DFT results

With PBEsol, we obtain for Bi2O5Rb2 [P1, no. 1] a Poisson's ratio (Hill average) of 0.269, a longitudinal speed of sound in a polycrystal of 2.760 km/s, a transverse speed of sound in a polycrystal of 1.551 km/s and an elastic Debye temperature of 187.0 K.

With PBEsol, we obtain for Cs2I6Ta [Fm-3m, no. 225] a Poisson's ratio (Hill average) of 0.267, a longitudinal speed of sound in a polycrystal of 1.953 km/s, a transverse speed of sound in a polycrystal of 1.101 km/s and an elastic Debye temperature of 106.0 K.

With r²SCAN, we obtain for B2 AlCo [Pm-3m, no. 221] a Poisson's ratio (Hill average) of 0.216, a longitudinal speed of sound in a polycrystal of 7.796 km/s, a transverse speed of sound in a polycrystal of 4.693 km/s and an elastic Debye temperature of 690.1 K. As measured, it has a Debye temperature of 630 K (calorimetric, adiabatic low-temperature calorimetry).

Calculations on Ti5Cu3 [Im-3m] with EAM (force field) yield a Poisson's ratio (Hill average) of 0.376, a longitudinal speed of sound in a polycrystal of 5.030 km/s, a transverse speed of sound in a polycrystal of 2.240 km/s and an elastic Debye temperature of 301.2 K.